Simulation summary

compound; symmetry; theory; bulk modulus [GPa]; experimental value
rutile NiF2; P42/mnm; r2SCAN meta-GGA; 129; bulk modulus 119.75 GPa (298 K, isothermal)
Al (aluminum); -; SCAN; 80; bulk modulus 77 GPa (approximate value)
AlTi2N MAX phase; -; r2SCAN meta-GGA; 168; bulk modulus 169 GPa (powder, synchrotron X-ray diffraction in a diamond anvil cell to about 50 GPa)
spherocobaltite (cobalt carbonate); -; DFT (PBEsol); 128; bulk modulus 125 GPa